Computed values

1. hcp Cu (0001), 10.6 Å film: revPBE work function 4.6 eV [lab value: Cu (Fm-3m): work function 4.59 eV]
2. Nb2CN (space group Imm2), neutral C interstitial, 32-atom cell: DFT (r2SCAN) average DOS within approximately ±0.4 eV of the Fermi level 0.327 states/eV per atom
3. orthorhombic Ag3LiO2 (space group Ibam): r2SCAN+rVV10 atomic volume 14 Å^3/atom [lab value: volume 14.10 Å³/atom (diffraction)]
4. alpha-BiLi (110), 18.8 Å film: AM05 computed band gap E_g 0.0 eV [lab value: bulk BiLi (α, L1_0, P4/mmm): band gap 0 eV (a metal, no gap)]
5. wurtzite AsIn: hybrid DFT (HSE06) computed band gap E_g 0.5 eV [lab value: AsIn (wurtzite, P63mc): band gap 0.48 eV (nanostructure, 10 K, polarized photocurrent spectroscopy)]
6. trigonal PtS2Se2Sn (space group P3m1), Pt_Se^{0} (next to 3 Pt), 24-atom cell: rev-vdW-DF2 computed occupied-unoccupied gap 0.000 eV
7. 1T-S2Ti, S_Ti^{0}, 27-atom cell: optB86b-vdW (remark: doubtful) average DOS within approximately ±0.4 eV of the Fermi level 0.178 states/eV per atom
8. B1 HfN: DFT-PBEsol average DOS within approximately ±0.2 eV of the Fermi level 0.311 states/eV per atom, mean magnitude of the group velocity on the Fermi surface 10.77 10⁵ m/s
9. hexagonal NbSe2 (space group P63/mmc), nanosheet, 4 layers: PBE+D3(BJ) ⟨d_NN⟩ 2.591 angstrom, vertical distance between the top and bottom atoms 21.75 angstrom, average interlayer spacing 6.121 angstrom
10. monoclinic MoReS4 (space group C2/m), nanosheet, 2 layers: optB88-vdW energy of cleavage 0.5 J m⁻²
11. rhombohedral ordered Ga0.5Al0.5P (11-20) (space group R3m), 5.8 Å film: HSE06@PBE EA 4.8 eV
12. trigonal CN2Ti3 (space group P-3m1), P_N, 25% P: DFT (LDA) average DOS within approximately ±0.4 eV of the Fermi level 0.414 states/eV per atom
13. rhombohedral ordered Ga0.75Al0.25P0.25As0.75 (11-20) (space group R3m), 7.9 Å film: DFT-PBEsol ⟨d_NN⟩ 2.399 angstrom, film thickness (nucleus to nucleus) 6.583 angstrom, shortest interatomic distance 2.325 angstrom
14. tetragonal MgO4Pb3 (space group P4mm), v_Pb^{0} (site 1 of 3), 32-atom cell, from the pure elements: SevenNet-0 (machine-learned potential) (remark: doubtful: it includes the strain energy of another functional's geometry) formation energy E_f 3.4 eV
15. Ni4GeSi3 (space group R3): SevenNet-0 (machine-learned potential) atomic volume 12 Å^3/atom
16. tetragonal AgW4 (space group I4/mmm): MACE-MPA-0 (machine-learned potential) B_0 222 GPa